{"formula": "LaYCo4Au4As4", "sg": "Pm, no. 6", "xc": "AM05", "net magnetic moment μ [μB/atom]": 0.1}
{"formula": "PdNiSi2", "sg": "Pmn2_1, no. 31", "xc": "PBEsol", "formation energy per atom [eV/atom]": -0.6}
{"formula": "GeTiO3", "sg": "R-3, no. 148", "case": "free-standing 2D crystal, 2 layers", "xc": "r²SCAN", "remark": "doubtful: the cells may differ in a second way, such as a distortion that only some of them made, so their differences needn't come from the stated change", "electron affinity [eV]": 4.2}
{"formula": "ScAlIn2O6", "sg": "R3, no. 146", "xc": "PBE", "theoretical VBM–CBM gap [eV]": 2.9}
{"formula": "PbSnO2", "case": "free-standing 2D crystal", "xc": "PBE0@PBE", "remark": "doubtful", "ionisation energy [eV]": 5.4}
{"formula": "cotunnite-type SnCl2", "xc": "vdW-DF-cx", "theoretical largest gap near E_F [eV]": 3.066, "theoretical electronic gap between occupied and empty levels [eV]": 3.066, "experiment": "band gap = 3.9 eV (300 K, diffuse reflectance)"}
{"formula": "GeBi2Sb2Te7", "sg": "P-3m1", "xc": "HSE06@PBE", "theoretical largest gap near E_F [eV]": 0.425, "theoretical electronic gap between occupied and empty levels [eV]": 0.425}
{"formula": "Pt2ZnCoO4", "sg": "P2/m, no. 10", "case": "P atom occupying an O lattice site (next to 1 Co, 1 Pt and 2 Zn), 1 in 16", "xc": "PBEsol", "remark": "doubtful", "D(E) averaged from about 0.4 eV below to about 0.4 eV above E_F [states/eV per atom]": 0.465}
{"formula": "Pt2GeSi", "sg": "Pmma", "xc": "PET-OMat-S (machine-learned potential)", "G_VRH [GPa]": 46.90, "Hill Young's modulus E_H [GPa]": 127.8, "Hill-averaged Poisson ratio": 0.363, "polycrystalline longitudinal sound velocity [km/s]": 4.106, "v_t (polycrystal) [km/s]": 1.904, "Debye temperature derived from elastic moduli [K]": 254.7}
{"formula": "In5P2AsSb2", "sg": "R3m", "case": "(11-20) surface, 8.7 Å film", "xc": "PBEsol+D3(BJ)", "remark": "doubtful: it includes the strain energy of another functional's geometry", "surface energy σ [J/m2]": 0.7}
{"formula": "HfTi2N2O(110) surface", "sg": "I4mm, no. 107", "case": "4.3 Å film", "xc": "revPBE", "workfunction [eV]": 1.7}
{"formula": "AlSb(100) surface", "sg": "I-4m2, no. 119", "case": "21.7 Å film", "xc": "PBEsol", "workfunction [eV]": 4.2, "experiment": "AlSb (zincblende, F-43m): work function = 4.86 eV"}
{"formula": "rhombohedral CrBr3", "case": "free-standing 2D crystal, 2 layers", "xc": "TPSS", "net magnetic moment μ [μB/atom]": 0.8}
{"formula": "PbSi5Ge6", "sg": "P3m1", "case": "Bi substituting for Si (site 3 of 5), 6.67% Bi", "xc": "PBEsol", "D(E) averaged from about 0.4 eV below to about 0.4 eV above E_F [states/eV per atom]": 0.170}
{"formula": "CoSbS", "sg": "P2_13, no. 198", "case": "neutral Co-site vacancy, 24-atom cell, from the pure elements", "xc": "r²SCAN", "energy of formation [eV]": 2.4}
{"formula": "Hf2ZrS4Se2", "sg": "C2/m, no. 12", "case": "neutral interstitial Hf, 27-atom cell", "xc": "r2SCAN+D3(BJ)", "maximum host-atom displacement Δr_max [Å]": 0.125}
{"formula": "In2GaAlO6", "sg": "R3, no. 146", "case": "Ge atom occupying a Ga lattice site, 1 in 4", "xc": "PBEsol", "unit-cell parameter a [Å]": 5.258, "unit-cell edge length c [Å]": 13.77, "mean dopant-site bond length (CN = 6) [Å]": 1.971, "volumetric strain based on volume per atom [%]": 0.915}
{"formula": "GeSi3C3Sn", "sg": "P3m1, no. 156", "xc": "PBEsol", "D(E) averaged from about 0.4 eV below to about 0.4 eV above E_F [states/eV per atom]": 0.154}
{"formula": "Si-I", "xc": "PBEsol", "bulk modulus B_0 [GPa]": 94, "experiment": "bulk modulus = 100 GPa (single crystal, 298 K, from single-crystal elastic constants)"}
{"formula": "NiIn2(101) surface", "sg": "I4/mcm, no. 140", "case": "8.4 Å film", "xc": "PET-OMat-S (machine-learned potential)", "surface energy σ [J/m2]": 0.6}
{"formula": "CoSbO4", "sg": "Imma", "case": "(110) surface, 4.2 Å film", "xc": "HSE03", "theoretical VBM–CBM gap [eV]": 2.6}
{"formula": "Hf4C3N", "sg": "Cmmm", "case": "B substituting for N, 1 in 4", "xc": "PBE", "remark": "doubtful: it includes the strain energy of another functional's geometry", "substitutional energy [eV]": 2.9}
{"formula": "NbWGe2Si2", "sg": "Cm", "case": "(010) surface, 4.9 Å film", "xc": "PBEsol", "mean nearest-neighbour distance [Å]": 2.551, "slab thickness between the outermost nuclei [Å]": 3.446, "closest atom–atom distance [Å]": 2.389}
{"formula": "2H-WSSe", "sg": "P6_3mc, no. 186", "case": "Br atom occupying a Se lattice site, 1 in 8", "xc": "LDA", "remark": "doubtful: it includes the strain energy of another functional's geometry", "substitutional energy [eV]": 1.1}
{"formula": "ScHgGaO4(11-20) surface", "sg": "R3m, no. 160", "case": "6.7 Å film", "xc": "LDA", "remark": "doubtful: it includes the strain energy of another functional's geometry", "surface energy σ [J/m2]": 0.9}
{"formula": "MnBi(10-10) surface", "sg": "P6_3/mmc, no. 194", "case": "7.5 Å film", "xc": "PBE", "net magnetic moment μ [μB/atom]": 1.8}
{"formula": "Hf4ZrC5", "sg": "C2/m, no. 12", "case": "neutral interstitial Hf, 30-atom cell, from the pure elements", "xc": "PET-OMat-S (machine-learned potential)", "energy of formation [eV]": 10.0}
{"formula": "rutile GeO2(001) surface", "case": "7.2 Å film", "xc": "PBE", "ionisation energy [eV]": 6.8}
{"formula": "PdAuSn8(010) surface", "sg": "C222, no. 21", "case": "5.9 Å film", "xc": "PBE", "mean nearest-neighbour distance [Å]": 2.800, "slab thickness between the outermost nuclei [Å]": 2.774, "closest atom–atom distance [Å]": 2.789}
{"formula": "Li2RhPtGa4(10-10) surface", "sg": "R-3m, no. 166", "case": "6.3 Å film", "xc": "AM05", "remark": "doubtful: it includes the strain energy of another functional's geometry", "surface energy σ [J/m2]": 1.3}
{"formula": "HfWO4(010) surface", "sg": "Cmmm, no. 65", "case": "6.9 Å film", "xc": "PBE", "remark": "doubtful: it includes the strain energy of another functional's geometry", "surface energy σ [J/m2]": 0.9}
{"formula": "PbCaTa2O6", "sg": "I-42m, no. 121", "case": "N atom occupying an O lattice site (2-fold site), 16.7% N", "xc": "PBE", "D(E) averaged from about 0.4 eV below to about 0.4 eV above E_F [states/eV per atom]": 0.237}